How well do first-principles methods describe Ca5MnPb3 (P63/mcm)?

Band gap: calculated: DFT-r2SCAN 0.00 eV | expt.: 0 eV (metallic, no gap)